Simulation summary

r2SCAN meta-GGA run on RuNiCu [Imm2], uniaxial [010] strain of +2.4% finished: length of lattice vector a = 2.510 angstrom, length of lattice vector b = 3.725 angstrom, c lattice constant = 7.712 angstrom, mass density = 10.29 g/cc, average nearest-neighbor distance ⟨d_NN⟩ = 2.510 angstrom, minimum distance from Cu to its nearest neighbors = 2.510 angstrom
HSE06 hybrid DFT run on Cd2FeHgTe4 [Pmm2], uniaxial [010] strain of +2.25% finished: length of lattice vector a = 4.600 angstrom, length of lattice vector b = 9.381 angstrom, c lattice constant = 6.326 angstrom, mass density = 6.033 g/cc, average nearest-neighbor distance ⟨d_NN⟩ = 2.775 angstrom, minimum distance from Hg to its nearest neighbors = 2.838 angstrom
r2SCAN meta-GGA run on MgCu2O3 [Pmmn] finished: length of lattice vector a = 4.018 angstrom, length of lattice vector b = 9.349 angstrom, c lattice constant = 3.170 angstrom, mass density = 5.561 g/cc, average nearest-neighbor distance ⟨d_NN⟩ = 1.936 angstrom, minimum distance from O to its nearest neighbors = 1.905 angstrom; vs observed: a = 4, b = 9.35, c = 3.19 Å (diffraction, on the paper's own axes)
r2SCAN meta-GGA run on LaPdInGa2 [Imm2], (100) biaxial strain, ε = +4.5% finished: length of lattice vector a = 4.205 angstrom, length of lattice vector b = 4.688 angstrom, c lattice constant = 11.52 angstrom, mass density = 7.306 g/cc, average nearest-neighbor distance ⟨d_NN⟩ = 2.706 angstrom, minimum distance from In to its nearest neighbors = 2.715 angstrom
HSE06 hybrid DFT run on K2Cd2STeSe [Cm], +1.5% biaxial strain in the (001) plane finished: length of lattice vector a = 14.94 angstrom, length of lattice vector b = 4.533 angstrom, c lattice constant = 8.094 angstrom, mass density = 3.917 g/cc, average nearest-neighbor distance ⟨d_NN⟩ = 2.777 angstrom, minimum distance from Se to its nearest neighbors = 2.732 angstrom
r²SCAN+D3(BJ) run on HfZr2S3Te3 [Cm], (001) biaxial strain, ε = +2.4% finished: length of lattice vector a = 20.18 angstrom, length of lattice vector b = 3.877 angstrom, c lattice constant = 6.441 angstrom, mass density = 5.560 g/cc, average nearest-neighbor distance ⟨d_NN⟩ = 2.660 angstrom, minimum distance from S to its nearest neighbors = 2.495 angstrom
r2SCAN meta-GGA run on Al5InP2As4 [P3m1] finished: length of lattice vector a = 4.010 angstrom, c lattice constant = 19.72 angstrom, mass density = 3.696 g/cc, average nearest-neighbor distance ⟨d_NN⟩ = 2.439 angstrom
r2SCAN meta-GGA run on lacunar spinel Nb4GaS8, 8 GPa finished: length of lattice vector a = 9.774 angstrom, mass density = 4.964 g/cc, average nearest-neighbor distance ⟨d_NN⟩ = 2.334 angstrom, minimum distance from Ga to its nearest neighbors = 2.240 angstrom, maximum first-shell bond length around gallium = 2.240 angstrom, ΔV/V_0 = -7.342 %; vs observed: Nb4GaS8 (F-43m) at ambient pressure: a = 9.987 Å (50 K, diffraction)
r2SCAN meta-GGA run on LaCoSn6 [P4/mmm] finished: length of lattice vector a = 4.461 angstrom, c lattice constant = 10.57 angstrom, mass density = 7.183 g/cc, average nearest-neighbor distance ⟨d_NN⟩ = 2.877 angstrom, minimum distance from Sn to its nearest neighbors = 2.707 angstrom, maximum first-shell bond length around tin = 3.491 angstrom
r2SCAN meta-GGA run on C49 TiSi2 [Cmcm] finished: length of lattice vector a = 3.529 angstrom, length of lattice vector b = 13.54 angstrom, c lattice constant = 3.565 angstrom, mass density = 4.057 g/cc, average nearest-neighbor distance ⟨d_NN⟩ = 2.489 angstrom; vs observed: density = 3.9 g/cm³ (C49); TiSi2 (Cmcm): a = 3.55, b = 13.49, c = 3.55 Å (film, X-ray diffraction, on the paper's own axes)
HSE06 hybrid DFT run on HgZn4SSe4 [R3m] finished: length of lattice vector a = 4.047 angstrom, c lattice constant = 50.00 angstrom, mass density = 5.690 g/cc, average nearest-neighbor distance ⟨d_NN⟩ = 2.452 angstrom
r2SCAN meta-GGA run on Hf3Rh2PdAl3 [P-62m], (0001) biaxial strain, ε = -1% finished: length of lattice vector a = 7.059 angstrom, c lattice constant = 3.509 angstrom, mass density = 10.19 g/cc, average nearest-neighbor distance ⟨d_NN⟩ = 2.635 angstrom, minimum distance from Pd to its nearest neighbors = 2.529 angstrom, maximum first-shell bond length around palladium = 2.529 angstrom